Simulation summary

- scandium indium nitride Sc6InN7 in C2/m: r2SCAN+rVV10 E_f -1.9 eV per atom
- strontium titanium oxide SrTiO3 in P4mm, -0.8% biaxial strain parallel to (001): DFT (r2SCAN) E_strain 1.594 meV atom⁻¹, mean in-plane stress σ∥ (positive = tensile) -2.795 GPa
- rock-salt ScBi in Fm-3m, +1% uniaxial strain along [111], other dimensions held: DFT (r2SCAN) N(E) within ~0.2 eV of EF 0.153 states/eV per atom, ⟨vF⟩ 6.230 10⁵ m/s, E_strain 0.450 meV atom⁻¹, uniaxial stress (+ tensile, − compressive) 0.939 GPa
- CoPt2Ni9 intermetallic in P4/mmm: PET-OMat-S (machine-learned potential) Hill-averaged shear modulus GH 90.05 GPa, VRH Young's modulus 235.4 GPa, elastic constant C11 279.4 GPa, elastic constant C12 164.1 GPa, elastic constant C13 166.0 GPa, elastic constant C33 280.5 GPa
- Ru in Fm-3m: DFT-PBEsol mass density 12.56 g/cm³, average nearest-neighbor distance 2.664 Å, cell parameter a 3.767 Å, ⟨d⟩ from the Ru site to its 12 NNs 2.664 Å [measured: Ru (P63/mmc): density = 12.45 g/cm³ (wrought metal)]
- ScSbO4 in P-4m2: MACE-MPA-0 (machine-learned potential) E_f -2.3 eV per atom
- FeAlNAs in P3m1: DFT-PBE (remark: not the ground state) E_f 0.1 eV per atom
- AgGaSeTe in P3m1, uniaxially strained by -1.6% along [0001]: DFT-PBE N(E) within ~0.2 eV of EF 0.358 states/eV per atom, ⟨vF⟩ 6.293 10⁵ m/s
- rock-salt InSe: DFT-PBE mean atomic volume 26 Å³/atom
- Sb2S2Te in I4/mmm, on the lattice of In2S2Te: DFT (r2SCAN) average nearest-neighbor distance 2.807 Å, ⟨d⟩ from the Sb site to its 5 NNs 2.714 Å
- Zr3Co3GeSi2 in P-62m: DFT-PBE N(E) within ~0.2 eV of EF 0.690 states/eV per atom, spin polarization around the Fermi energy 10.08 %, largest local spin magnetic moment μ_spin 0.330 Bohr magnetons
- hafnium sulfide HfS3 in P2_1/m: SevenNet-0+D3(BJ) (machine-learned potential) mean atomic volume 19 Å³/atom
- scandium lead sulfide Sc2PbS4 in Pnma: DFT-PBE cell parameter a 11.78 Å, cell parameter along the b axis 3.778 Å, c-axis lattice parameter 13.76 Å, mass density 4.615 g/cm³, average nearest-neighbor distance 2.643 Å, minimum first-shell distance around Sc 2.551 Å [measured: a = 11.659, b = 3.753, c = 13.693 Å (diffraction, on the paper's own axes); Sc2PbS4 (orthorhombic): density = 4.711 g/cm³ (X-ray density)]
- Cd2SeTe in P3m1: DFT-PBE elastic constant C44 11.25 GPa, Poisson's ratio (Voigt–Reuss–Hill average) 0.345, vL (polycrystal) 3.239 km/s, polycrystalline shear wave velocity 1.575 km/s, elastic Debye temperature θD 163.5 K
- tungsten molybdenum oxide WMo3O12 in Pm, +1.5% biaxial strain parallel to (001): rev-vdW-DF2 mean atomic volume 13 Å³/atom
- NbWS2Se2 in P-6m2, uniaxially strained by -1.5% along [0001]: GFN1-xTB (tight binding) mean atomic volume 17 Å³/atom